DFT-HSE06 gives ZnCs₃Br₅ (#140) a calculated Eg of 5.06 eV.

DFT-HSE06 predicts that NaBi3O4Br2 (Amm2) has a calculated direct gap Eg^dir of 3.82 eV and a calculated band gap with SOC of 2.73 eV.

DFT-r2SCAN gives a (0 1 3)-oriented surface of Al₄Tb (#74) a work function φ of 3.99 eV.

DFT-r2SCAN predicts that CdInGaTe4 (I-4) has a calculated direct gap Eg^dir of 1.46 eV.

DFT-r2SCAN gives SrTe₃O₈ (#84) a ρ of 6.21 g/cm3, a formation energy with respect to competing phases of -26 meV atom⁻¹ and a cohesive energy (E_coh) of 4.15 eV/atom.

RPBE predicts that a (0 0 1)-oriented surface of Ga₃CuSr₄ (#25) has an adsorption energy of atomic hydrogen at the GGA-RPBE level of -0.24 eV, an adsorption energy of OH calculated with the RPBE functional of -1.53 eV and a DFT-RPBE adsorption energy of atomic hydrogen minus that of OH of 1.29 eV.

r2SCAN+U gives BeNi7Al16O32 (Cm) a shear modulus of elasticity of 67 GPa and a Young's modulus of elasticity of 181 GPa.

DFT-r2SCAN gives the (001) surface of IrZnIn (Pmmm) a surface energy γ of 1.17 J/m².

r2SCAN+rVV10 gives In₂Te₅(II) (#15) a volume of 34.9 Å³ per atom. Experimentally, In2Te5 (C2/c) has a volume of 35.19 Å³/atom (diffraction).

r2SCAN+rVV10 predicts that a (0 0 1)-oriented surface of ordered AgCd₀.₅Zn₀.₅ (#123) has a surface energy γ of 1.34 J/m².

RPBE predicts that a (0 1 0)-oriented surface of AlSc₅ (#65) has an adsorption energy of atomic hydrogen at the GGA-RPBE level of -0.80 eV, an adsorption energy of atomic sulfur at the GGA-RPBE level of -3.74 eV and a difference in energy of adsorption (H minus S) at the GGA-RPBE level of 2.95 eV.

HSE06, as a correction to r2SCAN gives a (0 1 0)-oriented surface of MoCa₂O₄ (#61) (against: GaN) an E_vac − E_VBM (HSE06) of 4.20 eV and a HSE06 electron affinity of 2.47 eV.

r2SCANh predicts that Zn₇Mg₈GeSi₁₆As₃₂ (#82) has a calculated band gap with SOC of 0.62 eV, a ρ of 4.11 g/cm3 and a formation energy with respect to competing phases of 37 meV atom⁻¹.

r2SCAN+rVV10 gives a neutral Cu vacancy in CuGeAsTe (R3m) (Cu-rich) a formation enthalpy of 0.25 eV.

DFT-r2SCAN gives the (01-18) surface of Ra4CaHf5O15 (R-3m) a surface energy γ of 1.22 J/m².

DFT-HSE06 gives ZnYRbS₃ (#63) a calculated Eg of 3.64 eV.

DFT-r2SCAN predicts that a (1 0 1)-oriented surface of inverse spinel SnZn₂O₄ (#74) has an ionization potential of 5.13 eV. As measured, SnZn2O4 (Fd-3m) has an ionisation energy of 7.94 eV.

DFT-HSE06 gives TiSi₂O₆ (#5) a calculated direct gap Eg^dir of 6.30 eV.

r2SCAN+rVV10 predicts that TaWO5 (C2/c) has a ρ of 8.77 g/cm3, a formation energy with respect to competing phases of 89 meV atom⁻¹ and a cohesive energy (E_coh) of 7.01 eV/atom.

the study of a molecule's splitting in DFT (r2SCAN, on a path from the gas that only a learned potential relaxed) predicts that a (1 0 0)-oriented surface of Rh₃YC (#221) (remark: on the YRh side of (100)) has a kinetic barrier to dissociative adsorption of H₂ gas with the r2SCAN meta-GGA of 0 eV.

r2SCANh predicts that Sn₁₁HgBa₄O₁₆ (#6) has a formation energy of -1.75 eV/atom.

DFT-HSE06 predicts that Al₂SiS (#122) has a formation energy of -0.43 eV/atom.

r2SCAN+rVV10 predicts that CdGeI₄ (#12) has a ρ of 5.37 g/cm3, a formation energy with respect to competing phases of 5 meV atom⁻¹ and a cohesive energy (E_coh) of 2.37 eV/atom.

r2SCAN+rVV10 gives In₅CuTe₈ (#5) a calculated Eg of 0.51 eV. Measurements on In5CuTe8 (alloy, I-42m) find a band gap of 0.94 eV (UV-vis absorption).

DFT-r2SCAN predicts that GaFeMn₁₄ (#65) has a volume of 14.3 Å³ per atom.

linear response in LDA gives MgHoGe (#189) a largest Stoner product of 0.70.

DFT-r2SCAN predicts that Co₄ThNd (#160) has a B0 of 97 GPa.

DFT-r2SCAN predicts that zircon-type VPrO₄ has a depth of the electron polaron state below the conduction band minimum of 1.20 eV and a self-trapping energy EST for electrons of 0.33 eV.

DFT-r2SCAN gives GaCo₃FeDy (#10) a formation energy of -0.27 eV/atom.

r2SCAN+U+rVV10 gives huebnerite WMnO₄ a ρ of 7.31 g/cm3 and a formation energy with respect to competing phases of -106 meV atom⁻¹. As measured, it has a density of 7 g/cm³ (huebnerite).

DFT-HSE06 gives NbTiSbO₆ (#14) a calculated direct gap Eg^dir of 3.42 eV and a calculated band gap with SOC of 3.42 eV.

DFT-r2SCAN predicts that a (101̄1)-oriented surface of GaFe₈ (#148) (remark: on (10−11), next to Fe) has an energy barrier for H₂ dissociation from the molecularly adsorbed state (r²SCAN) of 0.10 eV and a H₂ dissociation TS energy (r2SCAN) of -0.16 eV.